Computed values

mercurous bromide (HgBr) (space group No. 139), +3.38% shear strain between [110] and [001]
functional: rev-vdW-DF2
electron effective mass: 0.32 mₑ

MgCd3Zn4O8 (space group No. 6)
functional: DFT (PBE)
calculated electronic band gap: 0.39 eV

NbTi3O8 (space group No. 21)
functional: DFT (PBE)
remark: doubtful
electronic DOS in a window of about ±0.4 eV centered on the Fermi energy: 0.348 states/eV per atom
spin polarisation in the vicinity of the Fermi level: 26.71 %

Fe5CoB6 (space group No. 38)
functional: PET-OMat-S (machine-learned potential)
lowest optical phonon frequency at Γ (imaginary shown as negative): 161.5 1/cm

Ge2Ga2S5 (space group No. 164)
functional: DFT (LDA)
electronic DOS in a window of about ±0.2 eV centered on the Fermi energy: 0.109 states/eV per atom

trigonal tellurium, at 8 GPa
functional: PET-OMAD-S+D3(BJ) (machine-learned potential)
remark: doubtful: this method may have relaxed the cell to another structure than the given one
volume: 25.5 Å³ per atom
observed: Te (P3121) at ambient pressure: volume 33.94 Å³/atom (diffraction)

In2NAs (space group No. 160)
functional: DFT (LDA)
volume: 21.1 Å³ per atom

arsenic telluride (As2Te3), isolated sheet, +4.8% biaxial strain in its plane
functional: HSE06@PBE
calculated electronic band gap: 0.63 eV

Al3B5C (space group No. 38), +1.5% biaxial strain in the (001) plane
functional: PET-OMAD-S (machine-learned potential)
volume: 8.7 Å³ per atom

α-aluminum sulfide, +2% biaxial strain in the (0001) plane, other dimensions held
functional: DFT (PBE)
calculated smallest direct gap: 3.230 eV
observed: unstrained Al2S3 (P61): band gap 4.1 eV

Si3As4 (space group I-43d)
functional: HSE06+D3(BJ)
calculated electronic band gap: 0.00 eV

CsInHf2O6 (space group No. 123), at 6 GPa
functional: DFT (PBE)
remark: doubtful: the gap is so narrow that the bands may be inverted
orientationally averaged effective hole mass (harmonic average): 2.176 mₑ

MgCuFeF6 (space group No. 150)
functional: DFT (r2SCAN)
net spin moment: 0.56 μB/atom

NbWS3Te (space group No. 156), +1.5% biaxial strain in the (0001) plane
functional: DFT (PBE)
electronic DOS in a window of about ±0.2 eV centered on the Fermi energy: 0.861 states/eV per atom

MoCu2Al (space group No. 216), on the lattice of NiCu2Al
functional: LAK
remark: doubtful
largest local spin magnetic moment μ_spin: 1.866 μ_B

CoAg (space group No. 65)
functional: DFT (PBEsol)
volume: 13.9 Å³ per atom

SnSiGe2 (space group No. 166), +2.25% biaxial strain in the (0001) plane
functional: AM05
electronic DOS in a window of about ±0.2 eV centered on the Fermi energy: 0.150 states/eV per atom

tungsten sulfoselenide (WSeS) (space group No. 8), +2% biaxial strain in the (001) plane
functional: HSE06@PBE
calculated smallest direct gap: 1.281 eV
observed: WSeS (alloy, P63/mmc): optical gap 1.77 eV (1 layer, micro-photoluminescence peak)

MgRu6As2P2 (space group No. 38), +1% biaxial strain in the (001) plane
functional: DFT (PBE)
longest Mg–neighbour distance in the first coordination sphere: 3.014 Å
strain perpendicular to the (001) plane: -0.943 %

CrTi6C4Zr (space group No. 187)
functional: DFT (PBEsol)
net spin moment: 0.19 μB/atom

TaTi2VO8 (space group No. 47)
functional: PET-OMat-S (machine-learned potential)
volume: 11.1 Å³ per atom

MnCoNi6 (space group No. 123)
functional: DFT (r2SCAN)
remark: doubtful: it includes the strain energy of another functional's geometry
heat of formation: -0.10 eV per atom

CdHgSeTe (space group No. 156), -1.5% uniaxial strain along [0001], other dimensions held
functional: PBE+D3(BJ)
lowest optical phonon frequency at Γ (imaginary shown as negative): 12.69 1/cm

In2SeS (space group P-1)
functional: r²SCAN+D3(BJ)
remark: doubtful: it includes the strain energy of another functional's geometry
heat of formation: -0.69 eV per atom

GaAlSb2 (space group No. 160)
functional: DFT (LDA)
GH: 33.29 GPa
aggregate Young's modulus Y (VRH): 83.40 GPa
elastic tensor component C11: 106.2 GPa
elastic tensor component C12: 34.21 GPa
elastic tensor component C13: 28.28 GPa

Co4GeSi3 (space group R3), +2% uniaxial strain along [11-20], other dimensions held
functional: GFN1-xTB (tight binding)
ΔE vs. the undeformed cell: 3.966 meV/atom
stress along the uniaxial loading direction (positive for tension): 5.314 GPa

SnSi4Ge5 (space group No. 160), -1.5% biaxial strain in the (10-10) plane
functional: DFT (PBEsol)
electronic DOS in a window of about ±0.2 eV centered on the Fermi energy: 0.068 states/eV per atom
ΔE vs. the undeformed cell: 5.163 meV/atom
half-trace of the in-plane stress tensor (compression negative): -2.355 GPa

GeTi3O8 (space group No. 160), +2.4% biaxial strain in the (0001) plane
functional: PET-OMAD-S (machine-learned potential)
ΔE vs. the undeformed cell: 9.771 meV/atom
half-trace of the in-plane stress tensor (compression negative): 2.854 GPa

NiCuAl (space group No. 107)
functional: DFT (PBE)
electronic DOS in a window of about ±0.2 eV centered on the Fermi energy: 0.441 states/eV per atom
average Fermi velocity: 6.664 10⁵ m/s

Pt3Pd3GeSi2 (space group No. 189)
functional: PET-OMat-S (machine-learned potential)
heat of formation: -0.62 eV per atom

Cr2AlSn2 (space group No. 64)
functional: DFT (PBE)
calculated lowest unoccupied minus highest occupied band energy on the Brillouin-zone sampling grid (can exceed the band gap, 0 if smaller than 0.1 eV): 0.00 eV

TiSiO4 (space group Cmmm), +1.5% biaxial strain in the (001) plane
functional: rigid-ion Morse (force field)
ΔE vs. the undeformed cell: 5.487 meV/atom
half-trace of the in-plane stress tensor (compression negative): 5.967 GPa